DFT results

crystal	space group	observed	functional	result
Al$_{2}$NbPt	Cmmm	-	AM05	D(E) averaged from about 0.4 eV below to about 0.4 eV above E$_{F}$ 0.450 states/eV per atom
FeGe2	Fmmm	FeGe2 (tetragonal Al2Cu type, I4/mcm): ordered moment 1.2 μB (for Fe)	HISS	D(E) averaged from about 0.4 eV below to about 0.4 eV above E$_{F}$ 0.216 states/eV per atom; highest spin magnetic moment among all atomic sites 2.784 Bohr magnetons